When tetrataenite (NiFe) (+0.5% isotropic strain within the (001) plane) is calculated with EAM (force field) (remark: without LO-TO splitting), the ω$_{max}$(Γ) is 297 cm-1.

We ran bond-order (force field) on hexagonal cadmium(II) selenide (uniaxially strained by -3% along [0001]) (remark: without LO-TO splitting) and found that its ω$_{max}$(Γ) is 232 cm-1.

We ran DFT (LDA) on nickel monosilicide [#59] (uniaxially strained by +2.4% along [010]) (remark: without LO-TO splitting) and found that its ω$_{max}$(Γ) is 427 cm-1. As measured, NiSi (Pnma) has a highest zone-centre phonon of 398 cm⁻¹ (film, Raman scattering at room temperature).

We ran SevenNet-0 (machine-learned potential) on ZrSi$_{5}$N$_{8}$ [#6] (remark: without LO-TO splitting) and found that its ω$_{max}$(Γ) is 1064 cm-1.

When Sn$_{2}$Pb$_{3}$SeTe$_{4}$ [#8] is calculated with PET-MAD-S 1.6 (machine-learned potential) (remark: without LO-TO splitting), the ω$_{max}$(Γ) is 118 cm-1.

We ran MACE-MPA-0 (machine-learned potential) on RuCoNiAl$_{3}$ [#99] (remark: without LO-TO splitting) and found that its ω$_{max}$(Γ) is 341 cm-1.

When ordered In$_{0.5}$Ga$_{0.5}$Te [#186] is calculated with PET-OMAD-S+D3(BJ) (machine-learned potential) (remark: without LO-TO splitting), the ω$_{max}$(Γ) is 250 cm-1.

We ran DFT-r2SCAN on NiRu [#123] (remark: without LO-TO splitting) and found that its ω$_{max}$(Γ) is 235 cm-1.

When ordered W$_{0.5}$Mo$_{0.5}$O$_{2}$ [#187] is calculated with rev-vdW-DF2 (remark: without LO-TO splitting), the ω$_{max}$(Γ) is 716 cm-1.

We ran PET-OMat-S (machine-learned potential) on V$_{8}$Al$_{2}$C$_{3}$N$_{3}$ [#156] (remark: without LO-TO splitting) and found that its ω$_{max}$(Γ) is 710 cm-1.

When ordered Cd$_{0.5}$Hg$_{0.5}$S [#31] is calculated with DFT-PBE (remark: without LO-TO splitting), the ω$_{max}$(Γ) is 269 cm-1.

We ran PET-OMat-S (machine-learned potential) on V$_{2}$Ir$_{3}$Cu$_{3}$ [#115] (remark: without LO-TO splitting) and found that its ω$_{max}$(Γ) is 259 cm-1.

When LiNi$_{3}$Cu$_{3}$Ge [#38] is calculated with MACE-MPA-0 (machine-learned potential) (remark: without LO-TO splitting), the ω$_{max}$(Γ) is 417 cm-1.

We ran DFT-PBE on lanthanum aluminum oxide [#140] (remark: without LO-TO splitting) and found that its ω$_{max}$(Γ) is 730 cm-1.

We ran DFT (LDA) on Al$_{3}$As$_{2}$Sb [#156] (remark: without LO-TO splitting) and found that its ω$_{max}$(Γ) is 375 cm-1.

We ran DFT-PBEsol on 2H-carborundum [#186] (remark: without LO-TO splitting) and found that its ω$_{max}$(Γ) is 828 cm-1. In experiments on SiC (3-layer polytype, F-43m), the highest zone-centre phonon is 795 cm⁻¹ (Raman).

We ran MACE-MPA-0 (machine-learned potential) on Zn$_{3}$CTe [#47] (remark: without LO-TO splitting) and found that its ω$_{max}$(Γ) is 516 cm-1.

When ordered WS$_{0.5}$Se$_{0.5}$Te [#156] (+1.5% isotropic strain within the (0001) plane) is calculated with r²SCAN+D3(BJ) (remark: without LO-TO splitting), the ω$_{max}$(Γ) is 388 cm-1.

We ran DFT-PBEsol on ditantalum boride [#164] (remark: without LO-TO splitting) and found that its ω$_{max}$(Γ) is 653 cm-1.

When SnSi3Ge4 [I-42m] (+2.4% shear strain between [001] and [110]) is calculated with DFT-PBEsol (remark: without LO-TO splitting), the ω$_{max}$(Γ) is 402 cm-1.

When L12 PdCu3 [Pm-3m] is calculated with EAM (force field) (remark: without LO-TO splitting), the ω$_{max}$(Γ) is 252 cm-1.

We ran DFT-PBEsol on Li8PtO6 [R-3] (remark: without LO-TO splitting) and found that its ω$_{max}$(Γ) is 659 cm-1.

We ran GFN1-xTB (tight binding) on α-titanium (+0.5% isotropic strain within the (0001) plane) (remark: without LO-TO splitting) and found that its ω$_{max}$(Γ) is 306 cm-1.

We ran DFT-r2SCAN on silver hydrogen fluoride [#166] (remark: without LO-TO splitting) and found that its ω$_{max}$(Γ) is 1295 cm-1.

We ran DFT-r2SCAN on elpasolite Cs2LiLaCl6 [Fm-3m] (+1.5% shear strain between [001] and [110]) (remark: without LO-TO splitting) and found that its ω$_{max}$(Γ) is 275 cm-1.

When zinc-blende GaP [F-43m] is calculated with PET-OMat-S (machine-learned potential) (remark: without LO-TO splitting), the ω$_{max}$(Γ) is 345 cm-1. As measured, GaP (F-43m) has a highest zone-centre phonon of 365 cm⁻¹ (zincblende, quoted experimental phonon frequency).

We ran EAM (force field) on Ti$_{3}$TaCo$_{12}$ [#166] (remark: without LO-TO splitting) and found that its ω$_{max}$(Γ) is 342 cm-1.

When aluminium niobate [#14] is calculated with SevenNet-0 (machine-learned potential) (remark: without LO-TO splitting), the ω$_{max}$(Γ) is 759 cm-1.

We ran SevenNet-0 (machine-learned potential) on Cd₃SSeTe [P3m1, #156] (remark: without LO-TO splitting) and found that its ω$_{max}$(Γ) is 239 cm-1.

We ran optB88-vdW on ordered In$_{0.5}$Ga$_{0.5}$S [#187] (remark: without LO-TO splitting) and found that its ω$_{max}$(Γ) is 332 cm-1.

When SrAl$_{2}$NbO$_{6}$ [#155] is calculated with SevenNet-0 (machine-learned potential) (remark: without LO-TO splitting), the ω$_{max}$(Γ) is 805 cm-1.

When monoclinic soda ash is calculated with DFT-PBE (remark: without LO-TO splitting), the ω$_{max}$(Γ) is 1405 cm-1. Experiment gives Na2CO3 (C2/m) a highest zone-centre phonon of 1425 cm⁻¹ (film, 80 K, infrared absorption).